Calculated properties

Task: estimate the HSE06 result for the (102) surface plane of Zn3BeTe4 (I-42m, #121) (Te termination above Zn3BeTe2, from the bulk band edges).
Answer: ionization potential 5.64 eV

Q: What does r2SCAN give for the (0001) surface plane of CaZn2P2 (P-3m1, #164) (Zn termination above P, from the bulk band edges)?
A: The ionization potential is 4.56 eV.
When CaZn2P2 (P-3m1) is measured, the ionisation energy is 5 eV (powder, photoelectron yield spectroscopy).

Q: What does r2SCAN+rVV10 give for the (110) surface of BaSrAuAs (F-43m) (ending in BaSrAuAs over BaSrAuAs, from the bulk band edges)?
A: The ionization potential is 3.21 eV.

Q: What does r2SCAN give for the (100) surface of Ba2Ti3O8 (C2/m) (ending in Ba over O, from the bulk band edges)?
A: The ionization potential is 2.70 eV.

Task: estimate the r2SCAN+rVV10 result for the (210) surface plane of rock-salt barium telluride (BaTe termination above BaTe, from the bulk band edges).
Answer: ionization potential 4.60 eV
Experimentally, BaTe (cubic, Fm-3m) has an ionisation energy of 4.8 eV (298 K, photoelectric threshold).

Task: estimate the r2SCAN result for the (010) surface plane of sinoite (disilicon dinitride oxide) (2 N termination above 2 Si, from the bulk band edges).
Answer: ionization potential 7.18 eV

Task: estimate the HSE06 result for the (110) surface of Cd4TeSe3 (P-43m) (ending in Cd2Se2 over Cd2TeSe, from the bulk band edges).
Answer: ionization potential 6.06 eV

Task: estimate the HSE06 result for the (100) surface plane of C8H8DyNO9 (P-1, #2) (H (out of HO) termination above H, H, O (out of HO) and CH, from the bulk band edges) (remark: 4f levels left out).
Answer: ionization potential 6.15 eV

Task: estimate the r2SCAN+rVV10 result for the (11-20) surface plane of ordered GeTe0.875Se0.125 (R3m, #160) (Ge4Te3Se termination above Ge, from the bulk band edges).
Answer: ionization potential 4.71 eV

Q: What does HSE06 give for the (110) surface plane of Sn6SiO8 (F-43m, #216) (2 Sn termination above O, from the bulk band edges)?
A: The ionization potential is 5.31 eV.

Task: estimate the r2SCAN result for the (1-10) surface plane of Sr(AsF6)F (P-1, #2) (F termination above F and F, from the bulk band edges).
Answer: ionization potential 9.73 eV

Q: What does HSE06 give for the (105) surface of Ag3Ga2AlSe6 (I-4) (ending in Ag over Se, Ag, GaSe, Se, GaSe, Ag, Se, Ag and AlSe, from the bulk band edges)?
A: The ionization potential is 6.05 eV.

Task: estimate the HSE06 result for the (110) surface plane of RuSi2 (Cmce, #64) (Si termination above Si and Si, from the bulk band edges).
Answer: ionization potential 4.77 eV

Task: estimate the HSE06 result for the (010) surface plane of ordered InAs0.75P0.25 (Pmm2, #25) (InAs termination above InP, from the bulk band edges).
Answer: ionization potential 5.27 eV

Task: estimate the r2SCAN result for the (10-12) surface of YMgCuP2 (P3m1) (ending in P over Mg, from the bulk band edges).
Answer: ionization potential 3.75 eV

Q: What does HSE06 give for the (100) surface plane of Ba2Ge (Pnma, #62) (Ba termination above Ba and 2 Ge, from the bulk band edges) (remark: The ionisation energy lies outside the usual range, so it may be wrong)?
A: The ionization potential is 1.86 eV.

Q: What does HSE06 give for the (101) surface plane of potassium strontium phosphate (KSrPO4) (Pnma, #62) (2 O termination above K, from the bulk band edges)?
A: The ionization potential is 6.58 eV.

Task: estimate the r2SCAN+rVV10 result for the (10-10) surface plane of diindium triselenide (In2Se3) (P-3m1, #164) (Se (out of InSe) termination above In (out of InSe) and Se, from the bulk band edges).
Answer: ionization potential 6.16 eV

Task: estimate the HSE06 result for the (10-14) surface plane of NASICON-type BaZr4(PO4)6 (O termination above Zr2O2, from the bulk band edges).
Answer: ionization potential 8.42 eV

Q: What does HSE06 give for the (100) surface of RbH2PO3 (P21/c) (ending in H over P, O, RbO and O, from the bulk band edges)?
A: The ionization potential is 7.81 eV.

Task: estimate the HSE06 result for the (10-11) surface plane of CaIn2P2 (P63/mmc, #194) (a half-occupied layer of CaIn2 termination above In, from the bulk band edges).
Answer: ionization potential 3.00 eV

Task: estimate the r2SCAN+rVV10 result for the (01-12) surface plane of sodium hexahydroxostannate(IV) (Na2Sn(OH)6) (R-3, #148) (H termination above O and Na, from the bulk band edges).
Answer: ionization potential 6.11 eV

Task: estimate the HSE06 result for the (010) surface plane of ordered Sr0.25Ca0.75Te (Cmmm, #65) (SrCaTe2 termination above Ca2Te2, from the bulk band edges).
Answer: ionization potential 4.74 eV

Q: What does r2SCAN give for the (100) surface plane of ErSF (P4/nmm, #129) (ErSF termination above ErSF, from the bulk band edges) (remark: 4f levels left out)?
A: The ionization potential is 5.80 eV.

Q: What does r2SCAN+rVV10 give for the (001) surface plane of BeSnSb2 (I-42d, #122) (a half-occupied layer of Sb termination above BeSn, from the bulk band edges)?
A: The ionization potential is 4.78 eV.

Q: What does r2SCAN give for the (101) surface plane of CuTaS3 (Pnma, #62) (Cu termination above S, from the bulk band edges)?
A: The ionization potential is 5.33 eV.

Q: What does HSE06 give for the (001) surface plane of BaCaCoN2 (C2/m, #12) (Ba termination above N, from the bulk band edges) (remark: The ionisation energy lies outside the usual range, so it may be wrong)?
A: The ionization potential is 1.46 eV.

Task: estimate the r2SCAN+rVV10 result for the (110) surface plane of sphalerite-type cadmium telluride (CdTe termination above CdTe, from the bulk band edges).
Answer: ionization potential 5.50 eV
Measurements on it find an ionisation energy of 5.79 eV (single crystal, (110) face, 1x1 surface).

Q: What does r2SCAN give for the (111) surface plane of Ca2BiO4 (Fd-3m, #227) (1.5 O (out of 4 O) termination above Bi, from the bulk band edges)?
A: The ionization potential is 4.59 eV.

Task: estimate the r2SCAN result for the (001) surface plane of LaY15O24 (C2, #5) (YO3 termination above LaY, from the bulk band edges).
Answer: ionization potential 4.82 eV

Q: What does r2SCAN give for the (100) surface plane of copper(II) hexafluorozirconate (CuZrF6) (P-1, #2) (a half-occupied layer of Cu termination above F, from the bulk band edges)?
A: The ionization potential is 8.03 eV.

Task: estimate the r2SCAN result for the (100) surface plane of Cu2SiO3 (Imm2, #44) (Cu2SiO3 termination above Cu2SiO3, from the bulk band edges).
Answer: ionization potential 5.86 eV